Simulation summary

DFT (LDA) run on ordered Ge0.5Sn0.5TaC (P3m1, no. 156), -1% (0001) biaxial strain finished: a = 3.325 angstrom, lattice parameter c = 10.13 angstrom, crystal density = 9.882 g/cm^3, mean distance to the closest neighbouring atom = 2.148 angstrom, minimum first-shell coordination distance d_min of C = 2.010 angstrom, longest C bond length in the first coordination shell = 2.107 angstrom
DFT-PBEsol run on Co2Cu (P-3m1), +2% biaxial strain in the (0001) plane, other dimensions held finished: mean distance to the closest neighbouring atom = 2.434 angstrom, minimum first-shell coordination distance d_min of Cu = 2.515 angstrom, longest Cu bond length in the first coordination shell = 2.552 angstrom
optB86b-vdW run on Co2P (Fm-3m, no. 225) finished: elastic stiffness constant C44 = 93.05 GPa, Poisson's ratio ν_H in the Hill approximation = 0.288, longitudinal wave speed c_L in a polycrystal = 7.251 km/s, speed of sound (shear waves, polycrystal) = 3.955 km/s, Debye temperature from elastic constants = 585.9 K
DFT-PBE run on Ti2NbN3 (P-3m1, no. 164), uniaxially strained by -0.75% along [0001] finished: electronic DOS in a window of about ±0.2 eV centered on the Fermi energy = 0.450 states/eV per atom, strain-induced change in total energy = 0.646 meV per atom, stress along the uniaxial loading direction (positive for tension) = -2.504 GPa
DFT-r2SCAN run on Ru3ZrN4 (C2/m, no. 12) finished: crystal density = 9.111 g/cm^3, mean distance to the closest neighbouring atom = 2.118 angstrom, a = 9.546 angstrom, lattice constant b = 3.193 angstrom, lattice parameter c = 5.419 angstrom, β (conventional cell) = 96.23 degrees
DFT-PBEsol run on ordered Mg1.5Zn0.5SnO4 (R-3m, no. 166), uniaxially strained by +0.8% along [0001] finished: electron effective mass m* = 0.24 mₑ
HSE03 run on ordered Mg0.5Zn0.5Te (Pm, no. 6) finished: theoretical bandgap = 2.1 eV
PET-OMat-S (machine-learned potential) run on RhCo3Ni4Al8 (P4/mmm) finished: frequency of the lowest Γ-point optical mode (negative values denote imaginary frequencies) = 60.17 cm^-1
DFT-PBE run on ordered Sn0.5Ge0.5Sb2Se4 (Cm, no. 8) finished: a = 13.01 angstrom, lattice constant b = 5.784 angstrom, lattice parameter c = 11.84 angstrom, crystal density = 5.313 g/cm^3, mean distance to the closest neighbouring atom = 2.663 angstrom, β (conventional cell) = 113.2 degrees
DFT-PBE run on AuInAl (F-43m, no. 216) finished: bulk modulus B = 77 GPa
MACE-MPA-0 (machine-learned potential) run on tetragonal PbTiO3 finished: elastic stiffness constant C44 = 32.95 GPa, Poisson's ratio ν_H in the Hill approximation = 0.263, longitudinal wave speed c_L in a polycrystal = 4.302 km/s, speed of sound (shear waves, polycrystal) = 2.439 km/s, Debye temperature from elastic constants = 331.7 K [lab value: C44 69 GPa (tetragonal), Poisson's ratio 0.2 (perovskite, ceramic, approximate), Debye temperature 337 K (polycrystal, calorimetric, specific heat)]
DFT-r2SCAN run on Cd3SSeTe (P3m1, no. 156), +3% (0001) biaxial strain finished: strain component in the direction normal to (0001) = -2.476 %
PET-OMAD-S (machine-learned potential) run on In3Ga2AlSb6 (C222) (remark: without LO-TO splitting) finished: highest optical phonon frequency at Γ = 296 cm^-1
r2SCAN+rVV10 run on ordered HgSe0.25S0.25Te0.5 (P4/mmm, no. 123), keeping the Pb4SeSTe2 lattice finished: electronic DOS in a window of about ±0.2 eV centered on the Fermi energy = 0.662 states/eV per atom
PET-OMAD-S (machine-learned potential) run on Li2NbBiO6 (R3, no. 146), ordered, space group R3, 50% unlike pairs finished: V/N = 13 Å^3/atom
DFT-PBE run on Heusler MnRh2Sn (Fm-3m, no. 225) finished: net magnetic moment μ = 1.2 μB per atom [lab value: saturation moment per atom 0.775 μB (L21, spontaneous magnetisation at 4.2 or 5 K)]
MACE-MPA-0 (machine-learned potential) run on ordered Hf0.6Zr0.4N (I4/mmm, no. 139) (remark: without LO-TO splitting) finished: highest optical phonon frequency at Γ = 453 cm^-1
DFT-PBEsol run on Ag2AuSn (P3m1, no. 156), +0.5% (0001) biaxial strain finished: strain component in the direction normal to (0001) = -0.682 %
MACE-MPA-0 (machine-learned potential) run on AgInOS (P3m1, no. 156) (remark: doubtful: it relaxed to a cell whose proportions differ from the given one's by over 8%) finished: V/N = 20 Å^3/atom
rev-vdW-DF2 run on NbHfSe2Te2 (P2/m, no. 10) finished: electronic DOS in a window of about ±0.2 eV centered on the Fermi energy = 0.582 states/eV per atom
PBE+D3(BJ) run on In3GaSe2S2 (P3m1), +1.5% biaxial strain in the (0001) plane finished: V/N = 27 Å^3/atom
SCAN run on RhMn (Pm-3m, no. 221) (remark: not the ground state) finished: net magnetic moment μ = 0.0 μB per atom
PET-OMat-S (machine-learned potential) run on TiGe (P63/mmc, no. 194) finished: V/N = 22 Å^3/atom
DFT-PBEsol run on CoMo2 (Fmmm, no. 69) (remark: without LO-TO splitting) finished: highest optical phonon frequency at Γ = 265 cm^-1
DFT-r2SCAN run on BaCr2F10 (Fmm2, no. 42) finished: net magnetic moment μ = 0.3 μB per atom
PBE+D3(BJ) run on Bi2Te2Se (R3m, no. 160), under uniaxial strain of +1.6% in the [1-100] direction, other dimensions fixed finished: harmonic average of the effective mass of holes over crystal directions = 0.109 mₑ, strain-induced change in total energy = 1.918 meV per atom, stress along the uniaxial loading direction (positive for tension) = 1.202 GPa
DFT-PBEsol run on ordered Sr0.5Ca0.5RuO3 (P4/mmm, no. 123), 4 GPa finished: V/N = 12 Å^3/atom
DFT-r2SCAN run on AgCrS2 (R3m, no. 160) finished: frequency of the lowest Γ-point optical mode (negative values denote imaginary frequencies) = 31.04 cm^-1
DFT-PBE run on LiNiPO4 (R-3) finished: net magnetic moment μ = 0.0 μB per atom
optB88-vdW run on 1T-PdSe2 (P-3m1) (remark: doubtful: it includes the strain energy of another functional's geometry) finished: total energy with respect to the pyrite-type structure = -30.77 meV per atom
HSE06@PBE run on SnCdO2 (Cm, no. 8), keeping the SnZnO2 lattice finished: theoretical minimum vertical band gap = 2.367 eV
DFT-PBEsol run on BaAl2ZrO6 (P4/mmm, no. 123) finished: E_form = -3.0 eV atom⁻¹